First-principles data

r2SCAN+D3(BJ)-ATM run on rubidium hexachlorozirconate (R-3), (11-20) in-plane biaxial strain of +2.4% finished: energy relative to the unstrained cell = 3.119 meV/atom, mean in-plane stress, positive in tension = 0.684 GPa
hybrid DFT (HSE06) run on InGa4P3As2 (R3m), +1.5% uniaxial strain along [11-20], other dimensions held finished: lowest optical phonon at the zone centre (negative if imaginary) = 46.28 cm⁻¹
PET-OMat-S+D3(BJ) (machine-learned potential) run on CdHgSe6Zn4 (P3m1) finished: bulk modulus = 56 GPa
r2SCAN+rVV10 run on AlMnO3 (R-3) (remark: not the ground state) finished: density of states within about 0.2 eV of the Fermi level = 0.563 states/eV per atom, spin polarisation near the Fermi level = 100 %, largest spin moment on one atom = 3.576 μB
DFT (r2SCAN) run on Na3NbSe4 (I-43m) finished: electron effective mass = 0.96 electron masses
DFT (r2SCAN) run on Ag4AsBa2Ca2P3 (Cm) finished: density = 5.569 g/cm³, mean distance to the nearest neighbour = 2.787 Å, lattice constant a = 18.29 Å, lattice constant b = 4.449 Å, lattice constant c = 7.708 Å, β of the conventional cell = 114.9 °
hybrid DFT (HSE06) run on Cr4V3W5 (Imm2) finished: formation energy = 0.30 eV per atom
PBEsol on HSE06 bands with spin–orbit coupling run on BGaNP (P3m1), 4 GPa finished: electron mobility at 300 K (mean over directions) = 1088 cm²/(V s), electron mobility at 300 K (in the basal plane) = 944.1 cm²/(V s), electron mobility at 300 K (along c) = 1375 cm²/(V s), hole mobility at 300 K (mean over directions) = 228.5 cm²/(V s), hole mobility at 300 K (in the basal plane) = 299.0 cm²/(V s), hole mobility at 300 K (along c) = 87.49 cm²/(V s)
DFT (PBEsol) run on P4SbY5 (Immm) finished: volume = 23.3 Å³ per atom
DFT-LDA run on Fe2NiPt5 (I4/mmm) finished: magnetic moment = 1.08 μB per atom
SCAN+rVV10 run on MnPt (R-3m) (remark: not the ground state; doubtful) finished: volume = 12.7 Å³ per atom; vs experimental value: MnPt (P4/mmm): volume 14.66 Å³/atom (diffraction)
DFT (r2SCAN) run on BaBi2O6 (P-31m) finished: shear modulus (Hill average) = 31.87 GPa, Young's modulus (Hill average) = 84.00 GPa, elastic constant C11 = 160.4 GPa, elastic constant C12 = 86.65 GPa, elastic constant C13 = 45.01 GPa
DFT (PBEsol) run on Na2SbTe4Y (P2/m) (remark: doubtful) finished: static dielectric constant = 28.1
DFT (PBEsol) run on BGaTi (P-6m2) (remark: doubtful: the cell and its end members may not have kept one structure) finished: energy of mixing from TiB2 and TiGa2 in the P6/mmm structure = 396.1 meV/atom
WC run on BrHTl (Immm) finished: electron effective mass = 0.58 electron masses
DFT (PBEsol) run on Cd4SSe2Te (P-4m2) finished: bulk modulus = 52 GPa
DFT (r2SCAN) run on Ag2BaSiTe4 (I222) (remark: without LO-TO splitting) finished: highest zone-center phonon = 351 cm⁻¹
ωB97X run on Br3Cs2FH2 (Fmm2), using the Cs2H2FCl3 cell parameters finished: computed band gap = 9.30 eV
PET-MAD-S 1.6 (machine-learned potential) run on AgAu2Cu (P4/mmm) finished: formation energy = -0.05 eV per atom
PBEsol+D3(BJ) run on AgPF4 (P4/mmm) finished: formation energy = -1.41 eV per atom
DFT (PBEsol) run on AsGaNa (C2/m) (remark: without LO-TO splitting) finished: highest zone-center phonon = 256 cm⁻¹
MN12-SX run on Ag5Si (P-62m) finished: computed band gap = 0.00 eV
rMS-RPBEl run on In5N3Sb2 (R-3m), using the In5N3As2 cell parameters finished: density of states within about 0.2 eV of the Fermi level = 0.268 states/eV per atom
MS2 run on CuV3 (Cmmm) finished: density of states within about 0.2 eV of the Fermi level = 0.911 states/eV per atom, mean Fermi velocity = 3.329 10⁵ m/s